pyrochlore cadmium pyrotantalate; r2SCAN; volume 12.8 Å³/atom; vs experimental value: volume 12.71 Å³/atom (diffraction)
Sn3S4 in C2/m, interstitial sodium atom (Na_i); the study of a defect (r²SCAN+rVV10, against HSE06's band edges); defect's formation energy in mid-gap, under the growth that favours it -0.28 eV; interstitial's formation energy in mid-gap, from its element -2.40 eV
Bi3ScSe6 in P2_1/m; r²SCAN+rVV10; density 6.95 g/cm³; energy above competing phases 85 meV/atom; cohesive energy 3.54 eV/atom
Ti2AlSi3 in Amm2; r2SCAN; elongation of the equilibrium shape 1.13; flatness of the equilibrium shape 1.06; share of the equilibrium shape on its main form of face 39 %; mean surface energy of the equilibrium shape 1.78 J/m²; formation energy of a 5 nm particle -0.347 eV per atom; sphericity of the equilibrium shape 0.94